- C₂GaMn₆Pb (P4/mmm, No. 123): r²SCAN total magnetic moment per atom 1.82 μ_B/atom
- Cl₁₂FeRb₄Sb (P4/mmm, No. 123), under biaxial strain of -1% in the (001) plane: DFT-LDA total magnetic moment per atom 0.27 μ_B/atom
- Ti2NbVS8 (Pmmm): GGA-PBE total magnetic moment per atom 0.07 μ_B/atom
- CoPd (R-3m): GGA-PBEsol total magnetic moment per atom 1.13 μ_B/atom; vs observed: CoPd (Fm-3m): saturation moment per atom 1.16 μB (extrapolated to 0 K and infinite field, magnetic induction)
- Al₃Co₂Cu₃ (P6̄m2, No. 187): GGA-PBEsol total magnetic moment per atom 0.00 μ_B/atom
- Al₂MnNi (P4/mmm, No. 123): GGA-PBEsol total magnetic moment per atom 0.53 μ_B/atom; vs observed: Ni0.5Mn0.5Al (alloy, Pm-3m): saturation moment per atom 0.385 μB (4 K, vibrating sample magnetometry)
- WFe (Cmmm): GGA-PBE total magnetic moment per atom 0.00 μ_B/atom
- Co (Fm-3m): WC total magnetic moment per atom 1.64 μ_B/atom; vs observed: saturation moment per atom 1.74 μB (fcc, saturation magnetization)